Calculated properties

| crystal | symmetry | expt. | method | remark | longitudinal speed of sound in a polycrystal [km/s] | transverse speed of sound in a polycrystal [km/s] | elastic Debye temperature [K] |
|---|---|---|---|---|---|---|---|
| In4AsP2N | P-42m | - | GFN1-xTB (tight binding) | - | 4.152 | 1.942 | 224.8 |
| zinc-blende GaSb | F-43m | longitudinal speed of sound = 4.3 km/s, transverse speed of sound = 2.52 km/s, Debye temperature = 266 K | DFT (LDA) | - | 4.148 | 2.382 | 260.1 |
| beta-Mg2Si | - | Debye temperature = 450 K | MACE-MPA-0+D3(BJ) (machine-learned potential) | - | 7.018 | 4.130 | 499.9 |
| diamond-cubic Ge | Fd-3m | longitudinal speed of sound = 5400 m/s, transverse speed of sound = 3.18 km/s (298 K, quasi-isotropic), Debye temperature = 374 K (compiled low-temperature limit) | DFT-PBE | - | 4.806 | 2.929 | 334.4 |
| PbNbO3 | Pm-3m | - | MACE-MPA-0 (machine-learned potential) | - | 5.357 | 2.370 | 330.9 |
| AlIn2Ga3P6 | Cm | - | PET-MAD-S 1.6 (machine-learned potential) | - | 5.559 | 3.162 | 372.7 |
| zinc-blende AlP | F-43m | Debye temperature = 687 K (300 K) | DFT-PBE | - | 7.947 | 4.514 | 542.2 |
| CoCu | P4/mmm | - | DFT (LDA) | - | 5.718 | 2.729 | 417.4 |
| Ca3GeS | Pm-3m | - | SevenNet-0 (machine-learned potential) | - | 5.742 | 3.090 | 333.7 |
| cubic SrSnO3 | Pm-3m | - | DFT-PBE | - | 6.543 | 3.806 | 522.8 |
| zinc-blende SiGe | - | - | DFT-PBEsol | - | 6.320 | 3.812 | 453.0 |
| Sn3Ge3Si2 | Fmm2 | - | GFN1-xTB (tight binding) | - | 4.572 | 2.264 | 253.5 |
| Si4Ge3C | P-43m | - | GFN1-xTB (tight binding) | - | 6.661 | 3.578 | 442.1 |
| pyrite-type PtAs2 | - | Debye temperature = 325 K (approximate) | DFT-PBE | - | 4.894 | 2.843 | 354.1 |
| InGa3Sb4 | P-43m | - | MACE-MPA-0+D3(BJ) (machine-learned potential) | - | 3.822 | 2.008 | 214.7 |
| Al6PSb2As3 | Pm | - | PET-OMat-S (machine-learned potential) | - | 5.445 | 3.090 | 349.0 |
| InGa4P5 | Cm | - | DFT-PBEsol | - | 5.771 | 3.320 | 397.6 |
| zinc-blende GaN | F-43m | GaN (P63mc): longitudinal speed of sound = 7.799 km/s (single crystal, average of measured single-crystal elastic constants), transverse speed of sound = 4.44 km/s (from the single-crystal elastic constants); GaN (wurtzite, P63mc): Debye temperature = 600 K | DFT-r2SCAN | - | 7.511 | 4.271 | 627.2 |
| cubic InN | - | InN (P63mc): Debye temperature = 660 K (calorimetric, fit over narrow temperature range, heat capacity Debye fit) | optB88-vdW | - | 5.137 | 2.664 | 349.0 |
| Ge5C3 | P-43m | - | DFT-r2SCAN | - | 6.989 | 4.330 | 584.7 |
| SnSi2C3 | Imm2 | - | DFT-PBE | - | 8.769 | 5.445 | 776.6 |
| Cu3AgBr4 | P-43m | - | r²SCAN+D4 | - | 3.164 | 0.971 | 114.1 |
| CdMgZn2Se2Te2 | Cmm2 | - | DFT-PBE | - | 3.731 | 1.925 | 208.9 |
| GaAlIn3Sb5 | Cm | - | PET-OMAD-S (machine-learned potential) | - | 3.742 | 2.047 | 213.8 |
| A15 Nb3Au | - | Debye temperature = 253 K (by calorimetry) | PET-OMAD-S (machine-learned potential) | - | 4.699 | 2.200 | 285.0 |
| fcc Cu | - | longitudinal speed of sound = 4.86 km/s (298 K, isotropic average from elastic moduli), transverse speed of sound = 2325 m/s (293 K), Debye temperature = 310 K (fcc, approximate, temperature dependent) | MEAM (force field) | - | 4.856 | 2.400 | 352.3 |
| Pt | Fm-3m | longitudinal speed of sound = 3.96 km/s (polycrystal, 293 K), transverse speed of sound = 1730 m/s (293 K), Debye temperature = 225 K (average value) | CHGNet 0.3.0 (machine-learned potential) | - | 3.639 | 1.151 | 155.8 |
| In2Ga4P2SbAs3 | P1 | - | PET-OMAD-S (machine-learned potential) | - | 4.450 | 2.471 | 282.4 |
| B6As2PSb3 | P31m | - | SevenNet-l3i5 (machine-learned potential) | - | 6.300 | 3.517 | 469.6 |
| In3GaSb4 | P-43m | - | MACE-MPA-0+D3(BJ) (machine-learned potential) | - | 3.578 | 1.824 | 189.4 |
| HgTe | F-43m | longitudinal speed of sound = 2.76 km/s (298 K), Debye temperature = 147.5 K (calorimetric, limit T to 0 K) | AM05 | doubtful | 2.629 | 1.196 | 122.6 |
| zinc-blende ZnS | F-43m | longitudinal speed of sound = 5.31 km/s (sphalerite, mean value for mineral), transverse speed of sound = 2.56 km/s (sphalerite), Debye temperature = 339 K (zincblende, calorimetric, low-temperature limit) | PBEsol+D3(BJ) | - | 5.253 | 2.402 | 304.2 |